According to r2SCAN+rVV10, TaVN2 [Cm] has a DOS within ~0.2 eV of EF of 0.397 states/eV per atom.
At the GGA-PBEsol level, RhCu2Al6 [C2/m] (at 15 GPa) shows a mean atomic volume of 14.7 Å^3/atom.
According to GGA-PBEsol, ScYAl4N6 [Cm] has a CBM effective mass of 0.76 m0.
According to GGA-PBEsol, Sr2SnZrO6 (strontium tin zirconium oxide) [#87] has a CBM effective mass of 0.52 m0.
According to r2SCAN meta-GGA, the Li-Zn compound LiZn2 [#191] has a mean atomic volume of 14.6 Å^3/atom.
According to GGA-PBE, the Ni-Cu compound Ni3Cu [#139] (uniaxial strain ε = +3% along [110]) has a cell length a of 3.605 angstrom, a unit-cell parameter c of 6.923 angstrom, a D_calc of 8.850 g/cc, an average nearest-neighbor distance of 2.499 angstrom, a min. Ni–1NN distance of 2.499 angstrom and a longest Ni bond length in the first coordination shell of 2.584 angstrom.
At the PET-OMat-S (machine-learned potential) level, Hf2Ti2CrC5 (hafnium titanium chromium carbide) [#166] (+1% (0001) biaxial strain) shows an E_strained − E_unstrained of 3.174 meV per atom and an average of the two in-plane principal stresses (tension taken as positive) of 4.728 GPa.
According to SevenNet-l3i5 (machine-learned potential), TiSn3S8 (titanium tin sulfide) [#166] has a formation energy from the elements of -0.59 eV per atom.
At the SevenNet-0 (machine-learned potential) level, WHfO4 (tungsten hafnium oxide) [#30] (remark: without LO-TO splitting) shows a highest phonon wavenumber at q = 0 (without LO–TO splitting) of 586 1/cm.
According to PBEsol+D3(BJ), HgCdSeTe [#160] (remark: doubtful: it includes the strain energy of another functional's geometry) has a total-energy difference E − E_I-4m2 of 7.84 meV per atom.
At the GGA-PBEsol level, ordered CdS0.5Te0.5 [#156] (+3% (0001) biaxial strain) shows an E_strained − E_unstrained of 11.92 meV per atom and an average of the two in-plane principal stresses (tension taken as positive) of 2.227 GPa.
At the GFN1-xTB (tight binding) level, a sheet of WMoS4 (+1.5% uniaxial strain along a shortest lattice vector) shows a hole effective mass mh* harmonically averaged over directions of 1.108 m0, an E_strained − E_unstrained of 1.976 meV per atom and a uniaxial stress as force per unit width (positive for tension) of 1.358 N/m.
Measurements on Ga2AlN3 (alloy, P63mc) find a band gap of 4.09 eV (film, photoluminescence peak). At the WC level, Ga2AlN3 (gallium aluminum nitride) [#71] shows a calculated energy band gap of 1.27 eV.
At the GGA-PBE level, InBN2 [#160] shows a lowest zone-center optical phonon frequency (negative if imaginary) of 105.3 1/cm.
At the SevenNet-l3i5 (machine-learned potential) level, InGa3Al2N6 (indium gallium aluminum nitride) [#6] (uniaxial strain ε = +2% along [010]) shows a mean atomic volume of 12.1 Å^3/atom.
According to r2SCAN+rVV10, Sc2GeSiO7 [#8] (+0.8% (001) biaxial strain) has an E_strained − E_unstrained of 0.960 meV per atom and an average of the two in-plane principal stresses (tension taken as positive) of 1.624 GPa.
At the GGA-PBE level, tantalum(V) oxide (Ta2O5) [#59] (+2% (100) biaxial strain) shows a longest O bond length in the first coordination shell of 2.276 angstrom and a relative change in the (100) interplanar spacing of -1.481 %.
At the GGA-PBE level, the Ti-W-Ni compound TiWNi4 [#12] (-2% (010) biaxial strain) shows a mean atomic volume of 12.3 Å^3/atom.
At the rev-vdW-DF2 level, Mo2W2Se3Te5 [#156] (uniaxial strain ε = -1% along [0001]) shows an average transverse strain of 0.075 %.
At the SevenNet-0 (machine-learned potential) level, Ba2SnZrO6 (barium tin zirconium oxide) [#123] shows a bulk modulus of 145 GPa.
At the rev-vdW-DF2 level, Sc2Ge2Te5 [#164] (+1% (0001) biaxial strain) shows a relative change in the (0001) interplanar spacing of -0.713 %.
At the rev-vdW-DF2 level, 1T-titanium(IV) sulfide (+1% (0001) biaxial strain) shows an E_strained − E_unstrained of 1.501 meV per atom and an average of the two in-plane principal stresses (tension taken as positive) of 1.450 GPa.
Measurements on PbFCl (P4/nmm) find a refractive index of 2.1 (matlockite, at 589 nm). At the GGA-PBE level, matlockite PbFCl shows a lowest zone-center optical phonon frequency (negative if imaginary) of 36.22 1/cm, a ⟨ε∞⟩ of 4.521, an isotropically averaged refractive index n(λ → ∞) of 2.126 and a birefringence Δn (ne − no) of -0.133.
At the r2SCAN meta-GGA level, the Cr-Mn-Bi compound CrMnBi2 [#58] shows a DOS within ~0.2 eV of EF of 0.375 states/eV per atom, a spin polarisation of the electronic states near the Fermi level of 33.41 % and a max. atomic spin moment ms of 3.872 Bohr magnetons.